Simulation summary

Sr2Ir2O7 (#227); r2SCAN; volume: 13 Å3/atom
2H-TaS2; r²SCAN+D4; volume: 20 Å3/atom; vs measured: volume = 19.18 Å³/atom (diffraction)